DFT results

According to PBEsol, PdGeTe (#31) has an average DOS within approximately ±0.2 eV of the Fermi level of 0.367 states/eV per atom, a shear modulus (VRH average) of 32.85 GPa, an E_Hill of 88.79 GPa, an intraband plasma frequency ωp (isotropic average) of 3.422 eV, a mean ρ0 × λ over crystal directions of 22.61 10⁻¹⁶ Ω m² and a Poisson's ratio νH in the Hill approximation of 0.352.
At the HSE06 level, Co3GeAl2 (#123) shows an average DOS within approximately ±0.2 eV of the Fermi level of 0.264 states/eV per atom, an electron spin polarization in an energy window around EF of 1.95 %, a shear modulus (VRH average) of 88.47 GPa, an E_Hill of 224.1 GPa, an elastic constant C11 of 271.2 GPa and an elastic constant C12 of 109.7 GPa.
At the r²SCAN level, Pt5Ag (Cmmm) shows an average DOS within approximately ±0.2 eV of the Fermi level of 1.026 states/eV per atom.
According to AM05, Ni3NCl2I (#6) has an average DOS within approximately ±0.2 eV of the Fermi level of 0.559 states/eV per atom, an electron spin polarization in an energy window around EF of -11.56 % and a maximum local spin moment of 0.763 μ_B.
According to AM05, Ti2VZn (#123) has an average DOS within approximately ±0.2 eV of the Fermi level of 1.441 states/eV per atom and a ⟨vF⟩ of 2.417 10⁵ m/s.
At the optB86b-vdW level, AgCu6In (#187) shows an average DOS within approximately ±0.2 eV of the Fermi level of 0.234 states/eV per atom.
Experiment gives MnCoGe (hexagonal Ni2In-type, P63/mmc) an ordered moment of 2.4 μB (for Mn, NMR). According to PBEsol, hexagonal MnCoGe (#194) (-3% uniaxial strain along [11-20]) has an average DOS within approximately ±0.2 eV of the Fermi level of 0.773 states/eV per atom, an electron spin polarization in an energy window around EF of -9.47 %, a maximum local spin moment of 2.420 μ_B, a strain energy Es of 8.652 meV/atom and a σ (uniaxial, tension positive) of -7.759 GPa.
According to r²SCAN, LuNbGe4 (Amm2) has an average DOS within approximately ±0.2 eV of the Fermi level of 0.220 states/eV per atom.
At the PBEsol level, WTi (#227) shows an average DOS within approximately ±0.2 eV of the Fermi level of 1.516 states/eV per atom, an intraband plasma frequency ωp (isotropic average) of 7.208 eV and a mean ρ0 × λ over crystal directions of 4.464 10⁻¹⁶ Ω m².
At the BEEF-vdW level, YbNi4Zn (#216) (remark: doubtful) shows an average DOS within approximately ±0.2 eV of the Fermi level of 1.150 states/eV per atom and an electron spin polarization in an energy window around EF of -13.36 %.
According to r2SCAN+D3(BJ), Ta2NbAsSb2 (#38) has an average DOS within approximately ±0.2 eV of the Fermi level of 0.180 states/eV per atom.
According to PBEsol, TaRhPt2 (P4/mmm) has an average DOS within approximately ±0.2 eV of the Fermi level of 0.270 states/eV per atom, a ⟨vF⟩ of 3.537 10⁵ m/s, a shear modulus (VRH average) of 143.2 GPa, an E_Hill of 369.8 GPa, an elastic constant C11 of 439.7 GPa and an elastic constant C12 of 226.7 GPa.
According to r2SCAN+rVV10, AuAl4Si (#123) has an average DOS within approximately ±0.2 eV of the Fermi level of 0.229 states/eV per atom.
At the HSE06 level, GaGeSb2 (#166) shows an average DOS within approximately ±0.2 eV of the Fermi level of 0.438 states/eV per atom, a ⟨vF⟩ of 11.80 10⁵ m/s, a shear modulus (VRH average) of 30.49 GPa, an E_Hill of 79.30 GPa, an elastic constant C11 of 108.0 GPa and an elastic constant C12 of 41.78 GPa.
At the WC level, ScAg2Si2 (#139) shows an average DOS within approximately ±0.2 eV of the Fermi level of 0.285 states/eV per atom.
At the TPSS level, BaCuAs2 (Cmcm) shows an average DOS within approximately ±0.2 eV of the Fermi level of 0.326 states/eV per atom.
At the HSE06 level, La2Au3Cu (#25) shows an average DOS within approximately ±0.2 eV of the Fermi level of 0.638 states/eV per atom.
At the HSE12s level, La4SnGe3 (Cm) (-2% biaxial strain in the (010) plane) shows an average DOS within approximately ±0.2 eV of the Fermi level of 0.707 states/eV per atom, a strain energy Es of 11.00 meV/atom and a mean in-plane stress σ∥ (positive = tensile) of -3.108 GPa.
According to revTPSS, Zr3ZnN (Pm-3m) (on the lattice of Ti3ZnN) has an average DOS within approximately ±0.2 eV of the Fermi level of 0.436 states/eV per atom.
According to r²SCAN, Ag2Rh5 (#139) (+1% uniaxial strain along [001]) has an average DOS within approximately ±0.2 eV of the Fermi level of 1.117 states/eV per atom, a strain energy Es of 0.809 meV/atom and a σ (uniaxial, tension positive) of 1.746 GPa.
According to PBEsol, Mo3Sn (#123) has an average DOS within approximately ±0.2 eV of the Fermi level of 1.078 states/eV per atom, a ⟨vF⟩ of 3.731 10⁵ m/s, an intraband plasma frequency ωp (isotropic average) of 5.834 eV, a free-carrier plasma energy in the ab plane of 5.763 eV, a free-carrier plasma energy in the c direction of 5.975 eV and a mean ρ0 × λ over crystal directions of 6.760 10⁻¹⁶ Ω m².
At the optB88-vdW level, WTaCu2 (P-6m2) shows an average DOS within approximately ±0.2 eV of the Fermi level of 0.698 states/eV per atom and a ⟨vF⟩ of 4.638 10⁵ m/s.
At the mBEEF level, L12 TiAl3 (+1% biaxial strain in the (001) plane) shows an average DOS within approximately ±0.2 eV of the Fermi level of 0.555 states/eV per atom, a ⟨vF⟩ of 5.329 10⁵ m/s, a strain energy Es of 5.248 meV/atom and a mean in-plane stress σ∥ (positive = tensile) of 2.709 GPa.
According to r²SCAN, PbRuF6 (#148) (on the lattice of PbMnF6) (remark: doubtful: the run may have ended in a false, metastable or unconverged electronic or spin state) has an average DOS within approximately ±0.2 eV of the Fermi level of 0.600 states/eV per atom and an electron spin polarization in an energy window around EF of -100 %.